Calculations on an YNi2(110) [Fd-3m]/KTbS2(10-14) [R-3m] junction with r2SCAN+rVV10 yield a shortest distance across of 2.15 Å and an interface dipole of 1.44 eV. Calculations on CsCl-type YRh (partner: sapphire(0001), face: (1 1 1)) with r²SCAN yield a work of adhesion to sapphire(0001) by r2SCAN of 3.00 J/m² and a wetting ratio with sapphire(0001) by r2SCAN of 0.95. With r2SCAN+rVV10, we obtain for a diyttrium carbide (0001) [R-3m]/gallium oxide (0001) [R-3c] junction, lattice match 2 (remark: this method failed a lab check: work of separation) a work of separation of 2.34 J/m². With r2SCAN+rVV10, we obtain for a barium zincate (01-12) [P3_121]/indium nitride (11-20) [P6_3mc] junction a work of separation of 1.61 J/m², a shortest distance across of 2.06 Å and an interface dipole of -0.529 eV. Calculations on 1L-boron nitride/1L-Mo0.25W0.75S2 with r2SCAN+rVV10 with HSE06 band edges yield an electron barrier from the lower sheet into the upper of 2.87 eV. Calculations on LaAlGe (I4_1md) with r²SCAN yield a volume of 23.6 Å³/atom. When it is measured, the volume is 23.23 Å³/atom (diffraction). Calculations on hafnium(0001)/Ti-terminated Ti2AlC(0001) with r2SCAN+rVV10 yield a work of separation of 4.28 J/m², a work of adhesion (at most twice the metal's surface energy) of 4.28 J/m², a contact angle of 12.2 degrees and a spacing of 2.65 Å. Calculations on strontium chloride (110) [Fm-3m] on a germanium(110) [Fd-3m] substrate with r2SCAN+rVV10 with HSE06 band edges yield a valence offset (film less substrate) of -3.71 eV and a conduction offset (film less substrate) of 2.27 eV. Calculations on a gallium phosphide (110) [F-43m]/bismuth oxytelluride (101) [I4/mmm] junction with r2SCAN+rVV10 yield a work of separation of 0.462 J/m², a shortest distance across of 1.87 Å and an interface dipole of 1.14 eV. Calculations on a silica(001) [P4_12_12]/AgScO2(01-12) [R-3m] junction with r2SCAN+rVV10 yield a work of separation of 0.489 J/m², a shortest distance across of 1.65 Å and an interface dipole of 1.22 eV. Calculations on TiNiCu (I4mm) with r²SCAN yield a shear modulus of 67 GPa and a Young's modulus of 178 GPa. With r²SCAN, we obtain for Co6InGe (P4/mmm) a density of 9.20 g/cm³, an energy above competing phases of 115 meV/atom, a cohesive energy of 4.22 eV/atom and a states at Fermi level of 0.53 per eV per atom. With r2SCAN+rVV10, we obtain for a Cu3VS4(100) [P-43m]/copper tantalum sulfide (100) [P-43m] junction a shortest distance across of 2.28 Å. Calculations on Ni2ScSbO6 (R3) with r²SCAN yield a density of 5.84 g/cm³, an energy above competing phases of -3 meV/atom and a cohesive energy of 5.30 eV/atom. With r2SCAN+rVV10, we obtain for a BaCu4S3(010) [Cmcm]/tantalum(V) nitride (001) [Cmcm] junction a work of separation of 1.21 J/m², a shortest distance across of 1.95 Å and an interface dipole of -1.16 eV. Calculations on MgI2 on SnS2 with r2SCAN+rVV10 with HSE06 band edges (remark: this method failed a lab check: barrier for holes) yield a hole barrier from the lower sheet into the upper of -0.627 eV. Calculations on Fm-3m NaF(100) on Fm-3m NaBr(100) with r2SCAN+rVV10 with HSE06 band edges yield a valence offset (film less substrate) of -2.02 eV and a conduction offset (film less substrate) of 1.48 eV. With r2SCAN+rVV10, we obtain for CaCrO4 (I41/amd) a magnetic moment of 0.00 μB/atom. With r2SCAN+rVV10, we obtain for a rubidium iodate (11-20) [R3m]/barium titanate (110) [P4mm] junction a work of separation of 0.799 J/m², a shortest distance across of 2.12 Å and an interface dipole of -0.332 eV. Calculations on lanthanum oxyfluoride (001) [P4/nmm] on a barium selenide (100) [Fm-3m] substrate with r2SCAN+rVV10 with HSE06 band edges yield a valence offset (film less substrate) of -2.22 eV and a conduction offset (film less substrate) of 1.50 eV. Calculations on BaCdSbF (P4/nmm) with HSE06 (remark: or more) yield a hole mass in HSE06, in the heaviest direction of 50 mₑ. With r2SCAN+rVV10, we obtain for an indium(101) [I4/mmm]/dititanium oxide (0001) [P-3m1] junction, lattice match 3 a work of separation of 2.50 J/m², a shortest distance across of 2.78 Å and a contact potential of -0.849 eV. With r2SCAN+rVV10 with HSE06 band edges, we obtain for rubidium fluoride (100) [Fm-3m] on a SrP(10-10) [P-62m] substrate a valence offset (film less substrate) of -6.59 eV and a conduction offset (film less substrate) of 0.0119 eV. With r2SCAN+rVV10, we obtain for a cadmium sulfide (110) [F-43m]/barium titanate (100) [P4mm] junction a work of separation of 0.797 J/m², a shortest distance across of 2.38 Å and an interface dipole of 0.811 eV.